| formula | symmetry | system | measured | theory | remark | result |
|---|---|---|---|---|---|---|
| hexagonal Gd2O2S | P-3m1 | (11-20) surface, 7.6 Å film | bulk Gd2O2S (P-3m1): optical gap = 4.6 eV (roughly, at an unstated temperature) | DFT (PBEsol) | - | calculated band gap 1.95 eV |
| antiperovskite AlTi3C | - | Ge substituting for C, site fraction 1/8 | - | DFT-LDA | - | density of states within about 0.4 eV of the Fermi level 0.772 states/eV per atom |
| cubic IrMgNaH6 | F-43m | Sn substituting for Ir, site fraction 1/4 | - | MACE-MPA-0 (machine-learned potential) | - | substitution energy 5.91 eV |
| monoclinic Al3Pt2Sr2 | C2/m | (100) facet, slab thickness = 14.6 Å | - | r2SCAN+SOC | doubtful: it includes the strain energy of another functional's geometry | surface energy 1.08 J/m² |
| monoclinic HfTl2Se3 | P21/m | (010) facet, slab thickness = 7.9 Å | - | hybrid DFT (HSE06) | - | mean distance to the nearest neighbour 2.689 Å; distance between the film's outermost nuclei 6.949 Å; shortest distance between two atoms 2.477 Å |
| orthorhombic Ir2Si | Pnma | (001) facet, slab thickness = 11.5 Å | - | N12 | - | surface energy 2.40 J/m² |
| trigonal AlCuCo | P3m1 | neutral vacant Co site, 27-site supercell | - | DFT (r2SCAN) | - | density of states within about 0.4 eV of the Fermi level 0.481 states/eV per atom; spin polarisation near the Fermi level -29.61 %; net spin moment of the cell 12.18 μB; largest spin moment on one atom 1.594 μB |
| monoclinic NbTa3Se3S3 | Pm | - | - | PET-OMat-S (machine-learned potential) | - | bulk modulus 78 GPa |
| orthorhombic Sn2Si3C4Ge | Imm2 | - | - | mBEEF | doubtful: it includes the strain energy of another functional's geometry | formation energy 0.37 eV per atom |
| K2CuP | Cmcm | neutral K vacancy, 32-atom cell, from the pure elements | - | r2SCAN+D3(BJ) | - | formation energy 1.39 eV |
| La2IrPd | Fm-3m | Mn substituting for Ir, 1 in 8 | - | hybrid DFT (HSE06) | - | density of states within about 0.4 eV of the Fermi level 0.528 states/eV per atom; spin polarisation near the Fermi level -1.70 %; net spin moment of the cell 4.007 μB; largest spin moment on one atom 4.654 μB |
| monoclinic Al5InAs6 | C2 | neutral native As interstitial, 48-atom supercell, referenced to the pure elements | - | PET-OMat-S (machine-learned potential) | - | formation energy 2.82 eV |
| wakefieldite (yttrium vanadate) | - | As substituting for vanadium, site fraction 1/8 | - | DFT (PBEsol) | - | substitution energy 3.80 eV |
| orthorhombic Hg3Se2Te | Pmm2 | - | - | DFT (r2SCAN) | - | lattice constant a 4.465 Å; lattice constant b 13.41 Å; lattice constant c 6.308 Å |
| rhombohedral In2Li3 | R-3m | (10-11) facet, slab thickness = 7.8 Å | - | AM05 | - | surface energy 0.78 J/m² |
| In4Ga2PAs5 | Pm | neutral As vacancy (site 3 of 5), 24-atom cell | - | DFT (r2SCAN) | doubtful | net spin moment of the cell 0.409 μB; largest spin moment on one atom 0.050 μB |
| tetragonal CoRh2Sb | - | (100) facet, slab thickness = 7.9 Å | - | DFT-LDA | - | work function 4.69 eV |
| cubic Ba4As2S | Fd-3m | - | - | hybrid DFT (HSE06) | - | calculated band gap 1.53 eV |
| orthorhombic CdZn2Te3 | Cmc21 | (100) facet, slab thickness = 19.7 Å | - | hybrid DFT (HSE06) | - | ionization potential 5.77 eV |
| SiWO5 | C2/c | Fe substituting for Si, 1 in 4 | - | DFT (r2SCAN) | - | net spin moment of the cell 4 μB; largest spin moment on one atom 3.017 μB |
| In2PAs | Cc | neutral P vacancy (site 2 of 2), 32-atom cell, from the pure elements | - | DFT (r2SCAN) | - | formation energy 2.84 eV |
| Cu3Al4 | R3m | (11-20) surface, 6.8 Å film | - | hybrid DFT (HSE06) | - | calculated band gap 0.00 eV |
| MnAu14Ge | Amm2 | neutral Au vacancy (site 6 of 7), 32-atom cell, from the pure elements | - | r2SCAN+rVV10 | doubtful: it includes the strain energy of another functional's geometry | formation energy 0.77 eV |
| triclinic AlInSe2 | P-1 | (010) facet, slab thickness = 20.2 Å | - | DFT (r2SCAN) | - | surface energy 0.14 J/m² |
| tetragonal Cu2PS4 | I-42m | As substituting for P, site fraction 1/8 | - | DFT-LDA | - | density of states within about 0.4 eV of the Fermi level 0.681 states/eV per atom |
| rhombohedral Au3NiAs8 | R-3 | Pd substituting for Au, 16.7% Pd-doped | - | r2SCAN+rVV10 | - | density of states within about 0.4 eV of the Fermi level 0.385 states/eV per atom |
| rhombohedral Pt6Ba2GeAs | R-3m | (11-20) facet, slab thickness = 6.7 Å | - | DFT (r2SCAN) | - | work function 4.33 eV |
| tetragonal CuAg3 | P4/mmm | neutral vacant Cu site, Cu-rich case, periodic cell with 32 atoms | - | DFT (PBEsol) | - | formation energy 0.70 eV |
| L12 scandium trialuminide | - | neutral vacant Al site, 32-site supercell | - | DFT (r2SCAN) | - | density of states within about 0.4 eV of the Fermi level 0.327 states/eV per atom |
| monoclinic TiZrB | Cm | - | - | DFT (r2SCAN) | - | density 5.504 g/cm³; mean distance to the nearest neighbour 2.228 Å; lattice constant a 12.11 Å; lattice constant b 3.153 Å; lattice constant c 4.820 Å; β of the conventional cell 100.6 ° |
| orthorhombic Cu5Ag | Cmmm | (010) facet, slab thickness = 5.5 Å | - | DFT-LDA | doubtful: it includes the strain energy of another functional's geometry | surface energy 2.41 J/m² |
| tetragonal Pt2ScSi2 | P4/nmm | Sb substituting for Si (4-fold site), site fraction 1/16 | - | vdW-DF2 | - | density of states within about 0.4 eV of the Fermi level 0.451 states/eV per atom |